Mg2Sn (I4/mmm) | DFT-PBE | volume: 23.9 Å^3/atom [measured: Mg2Sn (Fm-3m): volume = 25.73 Å³/atom (diffraction)]
CsAgCl$_{2}$ (I-42d, no. 122) | DFT (r2SCAN) | E$_{form}$: -1.44 eV per atom
Sc$_{5}$Pt$_{8}$Al$_{3}$ (Pm-3m, no. 221) | DFT-PBE | volume: 16.8 Å^3/atom
Ba$_{2}$SrSb$_{2}$ (Pnma, no. 62) | hybrid DFT (HSE06) | theoretical smallest valence-to-conduction band separation at the same k-point: 1.23 eV
SrIn$_{2}$As$_{2}$ (P6$_{3}$/mmc, no. 194) | r2SCAN+rVV10 | crystallographic density D$_{x}$: 5.52 g cm⁻³ | energy relative to competing phases: -61 meV/atom | atomization energy per atom: 3.47 eV per atom
CsF$_5$Zn$_2$ (Fdd2) | DFT-PBE | volume: 18.5 Å^3/atom
TiW$_{2}$Os (F-43m, no. 216) | DFT-PBE | crystallographic density D$_{x}$: 16.24 g cm⁻³ | energy relative to competing phases: 127 meV/atom | atomization energy per atom: 7.84 eV per atom | DOS at the Fermi level: 0.34 per eV per atom
UCo (I213) | DFT (r2SCAN) | crystallographic density D$_{x}$: 16.09 g cm⁻³ | energy relative to competing phases: -66 meV/atom | atomization energy per atom: 5.22 eV per atom | DOS at the Fermi level: 0.84 per eV per atom [measured: density = 15.37 g/cm³ (body-centered cubic)]
CuF$_{4}$ (Fdd2, no. 43) | DFT (r2SCAN) | theoretical band gap E$_{g}$: 0.47 eV
Zr$_{7}$Zn$_{2}$Te$_{2}$ (Imm2, no. 44) | DFT (r2SCAN) | largest atom-resolved magnetic moment: 0.17 μ_B | magnetisation μ$_{0M}$: 0.00 T | magnitude of the spin polarization at the Fermi level: 0.0 % | FM stabilisation energy against the most favourable competing order: -1 meV per magnetic atom
Y$_{2}$HgGe$_{2}$ (P4/mbm, no. 127) | DFT (r2SCAN) | volume: 22.4 Å^3/atom
SrLaCuFeO$_{5}$ (P2/m, no. 10) | r2SCAN+U | E$_{form}$: -2.42 eV per atom
Sr2TaSbO6 (I4/m) | hybrid DFT (HSE06) | theoretical smallest valence-to-conduction band separation at the same k-point: 2.71 eV
FeCrF$_{6}$ (R-3, no. 148), start: r²SCAN | G₀W₀@r2SCAN | G₀W₀(r²SCAN) bandgap: 3.73 eV | minimum spin-conserving direct band gap (r2SCAN+G0W0): 3.76 eV | splitting between majority- and minority-spin conduction band minima in r²SCAN-based G0W0: 2.32 eV | valence band edge spin splitting (G0W0 on r2SCAN): 1.65 eV
ordered MgHf$_{0.5}$Ti$_{0.5}$O$_{3}$ (R3, no. 146) | r2SCANh | theoretical smallest valence-to-conduction band separation at the same k-point: 4.69 eV | crystallographic density D$_{x}$: 5.75 g cm⁻³ | energy relative to competing phases: 62 meV/atom
BaBi$_{2}$Te$_{2}$Se$_{2}$ (R-3m, no. 166) | rev-vdW-DF2 | E$_{form}$: -0.78 eV per atom
KNbWO$_{6}$ (Ima2, no. 46) | DFT (r2SCAN) | volume: 15.8 Å^3/atom
TlBa$_{2}$NbO$_{6}$ (C2/m, no. 12) | hybrid DFT (HSE06) | theoretical band gap E$_{g}$: 3.53 eV
Ce$_{6}$GdTh (I4mm, no. 107) | DFT (r2SCAN) | bulk modulus B$_{0}$: 17 GPa
Mn7Rh3 (Cmmm) | DFT (r2SCAN) | volume: 14.0 Å^3/atom
Li3Ca4Al2H9 (I4mm) | DFT (r2SCAN) | first-step weight loss due to H$_{2}$ release: 0.62 %
Na3Ni10O20 (P-1) | r2SCAN+rVV10 (remark: the magnetic order is undecided) | largest atom-resolved magnetic moment: 0.83 μ_B | magnetisation μ$_{0M}$: 0.00 T | FM stabilisation energy against the most favourable competing order: -1 meV per magnetic atom
Ca$_{2}$CoRuO$_{6}$ (P2$_{1}$/c, no. 14) | DFT (r2SCAN) | E$_{form}$: -2.09 eV per atom
rock-salt LaSb (Fm-3m, no. 225) | DFT (r2SCAN) | energy relative to competing phases: -291 meV/atom | DOS at the Fermi level: 0.06 per eV per atom